formula & space group & lab value & theory & volume [Å³ per atom] \\
\hline
Be$_4$Hf$_3$C$_5$ & R-3m & - & DFT-r2SCAN & 10 \\
Cu2ZnSiTe4 & I-4 & - & r2SCAN+rVV10 & 26 \\
calcium tellurite (CaTeO$_3$) & P6$_3$mc & CaTeO3 (P-1): volume = 16.44 Å³/atom (250 K, diffraction) & DFT-r2SCAN & 19 \\
Ca2AgAuTi4O12 & P42/nmc & - & DFT-r2SCAN & 11 \\